Calculated properties

Within r2SCAN+rVV10, a sheet of YBi2SbS6 in Cm (2 layers) (remark: doubtful) is found to have an IP of 5.86 eV. ScGaN2 in P3m1 was studied in r2SCAN, where its volume equals 13.0 Å3/atom. Within r2SCAN, the (001) surface of Na4ZnCdS4 in I222 (5.4 Å film) is found to have a conduction band minimum below the vacuum level of 2.25 eV. cubic boron arsenide(110) (film 5.1 angstroms in thickness) was studied in PBE (remark: doubtful: it includes the strain energy of another functional's geometry), where its E_surf equals 1.50 J/m². Within PBEsol, neutral antisite molybdenum on the germanium sublattice (Mo_Ge) in WMoGeSi3 in Amm2 (cell size N_atoms = 36) (remark: doubtful) is found to have a density of states within about 0.4 eV of the Fermi energy of 0.285 states/eV per atom. Within PBEsol, InGaAl2SeS5 in Pm is found to have an effective mass of electrons of 0.37 m0. MgCd2ZnS4 in Amm2 was studied in MACE-MPA-0 (machine-learned potential), where its Debye temperature from elastic constants equals 240.3 K. ZrTi2N3(10-10) in P-3m1 (film 8.0 angstroms in thickness) was studied in PBEsol, where its density of states within about 0.2 eV of the Fermi energy equals 0.546 states/eV per atom. Within PET-OMat-S (machine-learned potential), ZrTiN2(11-20) in R-3m (film 6.2 angstroms in thickness) is found to have an E_surf of 2.40 J/m². Within PBE+D3, the (001) surface of AlNO4 in P21 (7.9 Å film) is found to have a theoretical direct band gap of 1.649 eV. A mercury dopant on an aluminum site (Hg_Al) in B3 aluminum phosphide (1-in-16 replacement) was studied in PBE, where its lattice constant a equals 5.529 angstrom, its ⟨d⟩ from the doped site to its 4 NNs equals 2.541 angstrom and its relative change in mean atomic volume equals 1.276 %. Within PBEsol, a film with its surfaces parallel to the (110) planes of aluminum arsenide (approximately 14 Å thick, with P on the outermost As sites) is found to have an average distance from each atom to its closest neighbor of 2.409 angstrom, a thickness d from the bottommost to the topmost atom of 12.20 angstrom and a distance from a substituted site to the nearest host atom in the film of 2.354 angstrom. Within rev-vdW-DF2, HfZrBr8 in P2 is found to have a volume of 32.3 Å3/atom. Within PBEsol, a germanium dopant on a silicon site (Ge_Si) (next to 1 Nb, 5 Pt and 2 Si) in NbPt2Si3 in Pmc21 (1-in-12 replacement) is found to have a lattice constant a of 3.563 angstrom, a b of 9.303 angstrom, a lattice parameter c of 5.495 angstrom, a ⟨d⟩ from the doped site to its 8 NNs of 2.650 angstrom and a relative change in mean atomic volume of 0.651 %. Within r2SCAN, Ag3Sb in Pmm2 is found to have a lattice constant a of 3.185 angstrom, a b of 4.719 angstrom and a lattice parameter c of 5.241 angstrom. Measurements on Ag3Sb (Pmm2) find a = 3.008, b = 4.828, c = 5.214 Å (diffraction, on the paper's own axes). chalcopyrite silver indium sulfide(110) in I-42d (film 6.3 angstroms in thickness) was studied in PBE, where its conduction band minimum below the vacuum level equals 4.38 eV. MgZnGe2O6 in R3 was studied in PBEsol, where its volume equals 9.9 Å3/atom. Within PBEsol, VGaSb(0001) in P3112 (film 6.9 angstroms in thickness) (remark: doubtful) is found to have a density of states within about 0.2 eV of the Fermi energy of 0.848 states/eV per atom, a spin polarisation of the electronic states near the Fermi level of -10.99 % and a maximum spin magnetic moment on a single atom of 1.704 Bohr magnetons. An isolated sheet of lead(II) oxide was studied in LAK, where its IP equals 4.79 eV. Within PBEsol, ScGaO3 in Pnma is found to have a formation energy of -2.76 eV/atom. Within PBE, Si5Ge3 in P-43m is found to have a crystal density of 3.452 g cm⁻³, an average distance from each atom to its closest neighbor of 2.396 angstrom, a lattice constant a of 5.565 angstrom, a mean bond length at the Ge site for 4-fold coordination of 2.419 angstrom and a mean bond length at the Si site for 4-fold coordination of 2.404 angstrom. Within PBEsol0, a sulfur dopant on a nitrogen site (S_N) in SrMg2N2 in P-3m1 (1-in-12 replacement) is found to have a theoretical E_gap (HOMO-LUMO) of 0.000 eV. Within PBE, Ta substituting for Ti (site 2 of 3) in Ti4GeSi7 in C2 (1 in 8) is found to have a lattice constant a of 8.610 angstrom, a b of 8.323 angstrom, a lattice parameter c of 4.842 angstrom, a ⟨d⟩ from the doped site to its 14 NNs of 2.869 angstrom and a relative change in mean atomic volume of 0.318 %. Within r2SCAN, cesium sodium indium chloride(110) in Fm-3m (film 7.4 angstroms in thickness) is found to have a conduction band minimum below the vacuum level of 3.29 eV. Within r2SCAN, Cd4HgZnSe3Te3 in Cm is found to have a formation energy of -0.56 eV/atom. scandium oxide(0001) in R-3c (film 9.6 angstroms in thickness) was studied in rigid-ion Morse (force field), where its E_surf equals 3.05 J/m². Within revPBE, a neutral Co-on-Cu antisite (next to 8 Al and 3 Co) in CoAgCu2Al6 in P3m1 (30-atom cell, from the pure elements) (remark: doubtful: it includes the strain energy of another functional's geometry) is found to have a formation energy of -0.91 eV. In6PNAs2Sb2 in P1 was studied in MACE-MPA-0 (machine-learned potential), where its formation energy equals -0.08 eV/atom. Within TPSS, Ni substituting for Cu in RuCuAl4 in I422 (1 in 4) is found to have a density of states within about 0.4 eV of the Fermi energy of 0.490 states/eV per atom. HfSn2 in P6222 was studied in PET-OMAD-S (machine-learned potential), where its volume equals 21.8 Å3/atom. An isolated sheet of WMoS2Se2 in Cm (2 layers thick) was studied in PBEsol (remark: doubtful), where its effective mass of electrons equals 1.30 m0. SrSnS3(010) in Pnma (film 3.9 angstroms in thickness) was studied in r2SCAN, where its IP equals 6.79 eV.